Simulation summary

tetragonal ordered W0.25Mo0.75 (space group P4/mmm), (001) plane strained biaxially by +0.75%
functional: MACE-MPA-0 (machine-learned potential)
volume: 16 Å³/atom

rhombohedral ordered Hg0.8Zn0.2S (space group R3m), (10-10) plane strained biaxially by -1.6%
functional: PBE
volume: 25 Å³/atom

cubic Er3Co6Al2 (space group Im-3m)
functional: PBE
volume: 16 Å³/atom

Ti3VSi4 (space group Pm), at 5 GPa
functional: PET-OMat-S (machine-learned potential)
volume: 14 Å³/atom

hexagonal SrAgAs (space group P63/mmc), +2.4% [1-100] uniaxial strain
functional: MACE-MPA-0 (machine-learned potential)
volume: 26 Å³/atom
experiment: unstrained SrAgAs (P63/mmc): volume = 24.55 Å³/atom (diffraction)

rhombohedral BeSnAs2 (space group R3m)
functional: PBEsol
volume: 22 Å³/atom

rock salt germanium carbide (space group Fm-3m), (001) plane strained biaxially by +3%
functional: LAK
volume: 11 Å³/atom

rhombohedral ordered FeCo2In0.5Al0.5 (space group R-3m)
functional: PBE
volume: 12 Å³/atom

trigonal FePtNi4 (space group P3m1), (0001) plane strained biaxially by -0.5%
functional: PET-OMat-S (machine-learned potential)
volume: 12 Å³/atom

orthorhombic FeAsI (space group Pmn21)
functional: PBEsol+U
volume: 19 Å³/atom

tetragonal ordered Sb0.5As2.5Ga2 (space group I-4)
functional: r2SCAN
volume: 25 Å³/atom

CdZnTe2 (space group R3m)
functional: PW91
volume: 33 Å³/atom

chalcopyrite CuTlSe2
functional: PET-MAD-S 1.6+D3(BJ) (machine-learned potential)
volume: 25 Å³/atom
experiment: volume = 24.81 Å³/atom (diffraction)

orthorhombic ordered MoHf0.5Ti0.5O4 (space group Immm)
functional: MACE-MPA-0 (machine-learned potential)
volume: 12 Å³/atom

tetragonal PbSi4Ge5 (space group I-4m2), (001) plane strained biaxially by -1%
functional: PET-OMAD-S (machine-learned potential)
volume: 23 Å³/atom

rhombohedral ordered Mg0.5Cd0.5Te (space group R3m), (0001) plane strained biaxially by -3%
functional: PET-OMat-S (machine-learned potential)
volume: 34 Å³/atom

orthorhombic InScAlAs3 (space group Imm2)
functional: PET-OMAD-S (machine-learned potential)
volume: 26 Å³/atom

tetragonal Sr2TiSnO6 (space group P4/mcc)
functional: SevenNet-l3i5 (machine-learned potential)
volume: 13 Å³/atom

TiSiO4 (space group F-43m)
functional: PBE
volume: 21 Å³/atom

rhombohedral Hf3Si3N8 (space group R3), +0.5% [1-100] uniaxial strain
functional: PBEsol
volume: 11 Å³/atom

rock-salt InAs (space group Fm-3m)
functional: PW91
volume: 24 Å³/atom
experiment: InAs (F-43m): volume = 27.79 Å³/atom (diffraction)

cubic antimony (Sb) (space group Pm-3m)
functional: PBE+D3(BJ)
volume: 29 Å³/atom
experiment: volume = 31.55 Å³/atom (diffraction)

monoclinic chromium(II) iodide (CrI2) (space group P21)
functional: PBE+D3(BJ)
volume: 31 Å³/atom
experiment: CrI2 (Cmc21): volume = 33.43 Å³/atom (diffraction)

trigonal In3As2Sb (space group P3m1)
functional: MACE-MPA-0 (machine-learned potential)
volume: 32 Å³/atom